DFT results

We ran PBEsol on rock-salt ScSe (Fm-3m) and found that its volume is 19.6 Å³/atom. When ScSe (Fm-3m) is measured, the volume is 20.09 Å³/atom (diffraction).

When SrGeOSe2 (No. 19) is calculated with PBEsol, the volume is 24.1 Å³/atom.

We ran PBEsol on SrMgGa (No. 62) and found that its volume is 26.5 Å³/atom.

When Cd2HgMgTe4 (P1) is calculated with vdW-DF3-opt1, the volume is 34.5 Å³/atom.

We ran r²SCAN+rVV10 on ScNiAl2 (No. 63) and found that its volume is 15.7 Å³/atom.

We ran PBEsol on La4Ni4Ge2AsP (Imm2) and found that its volume is 19.9 Å³/atom.

When Zn2Lu2AlGaSe2Te6 (No. 1) is calculated with PBEsol, the volume is 31.1 Å³/atom.

We ran PBEsol on SrCu4Ga4 (I4/m) and found that its volume is 17.4 Å³/atom.

When Rb2SnBr5Cl (No. 107) is calculated with r2SCAN, the volume is 33.8 Å³/atom.

When Nb4CuNiAl6 (No. 10) is calculated with PET-OMat-S (machine-learned potential), the volume is 15.2 Å³/atom.

We ran PBEsol on B20 FeGe and found that its volume is 12.1 Å³/atom. Experiment gives it a volume of 12.89 Å³/atom (diffraction).

When Fe5Ag4Ni (No. 47) is calculated with PBEsol, the volume is 13.5 Å³/atom.

When PuOBr (No. 129) is calculated with PBEsol, the volume is 20.0 Å³/atom. Experimentally, it has a volume of 20.41 Å³/atom (diffraction).

When Zr2TaSe6 (R-3) is calculated with vdW-DF2, the volume is 27.3 Å³/atom.

When YAl (No. 221) is calculated with r²SCAN-L, the volume is 23.0 Å³/atom.

We ran r2SCAN on YSc3O6 (Pmn21) and found that its volume is 11.1 Å³/atom.